Computed values

ZrGeTe4 [Cmc21], geometry from r2SCAN plus rVV10 nonlocal correlation by G₀W₀@r2SCAN, plus r2SCAN's shift by spin-orbit coupling → calculated band gap Eg 0.7 eV; vs measured: optical gap 0.5 eV (roughly, an indirect gap, at room temperature, from a Tauc plot, on bulk flakes)
scheelite-type BaMoO4 [I41/a] by optB88-vdW (remark: without LO-TO splitting) → highest optical phonon frequency at Γ 875 cm-1; vs measured: highest zone-centre phonon 892 cm⁻¹ (spontaneous Raman)
SrGe2 (strontium germanide) [P-3m1] by LDA → V/N 24 A^3/atom; vs measured: volume 25.11 Å³/atom (diffraction)
P-phase NaNbO3 [Pbcm], on the r2SCAN structure by r2SCAN0 → calculated band gap Eg 4.9 eV; vs measured: band gap 3.3 eV (perovskite)
Ru2TiSi (ruthenium titanium silicide) [Fm-3m] by GGA-PBEsol → unit-cell edge length a 5.937 angstrom; vs measured: a = 5.96 Å (L2_1, powder, XRD Rietveld refinement)
Cs2CuCl4 (cesium copper chloride) [Pnma] by AM05 → site-resolved spin magnetic moment of Cu 0.49 Bohr magnetons
Li2Mo2O5(SeO3)2 [Pmn21] by LDA → V/N 12 A^3/atom
potassium blue bronze (K3Mo10O30) by rVV10 → E_f -2.2 eV/atom